Q: What does SCAN give for WC-type tungsten mononitride (-1.5% equibiaxial strain in (11-20))?
A: The cell volume per atom is 9.9 Å³ per atom.
Experiment gives unstrained WN (P-6m2) a volume of 10.23 Å³/atom (diffraction).

Task: estimate the DFT-r2SCAN result for MgLaYO4 (I4mm, No. 107) (pressure: 4 GPa).
Answer: length of lattice vector a 3.794 angstrom, c-axis lattice parameter 12.09 angstrom, crystal density 6.031 g cm⁻³, average nearest-neighbor distance ⟨d_NN⟩ 2.061 angstrom, distance from magnesium to the closest atom in its first coordination shell 1.897 angstrom and largest Mg–ligand distance in the first coordination shell 2.276 angstrom

Q: What does LAK give for cubic monostrontium ruthenate (Pm-3m, No. 221)?
A: The net magnetic moment μ is 0.46 μB per atom.
When SrRuO3 (perovskite) is measured, the saturation moment per atom is 0.32 μB (approximate, ground state).

Task: estimate the DFT-PBE result for RhCuAl2 (Fm-3m, No. 225).
Answer: length of lattice vector a 6.014 angstrom, crystal density 6.730 g cm⁻³ and average nearest-neighbor distance ⟨d_NN⟩ 2.604 angstrom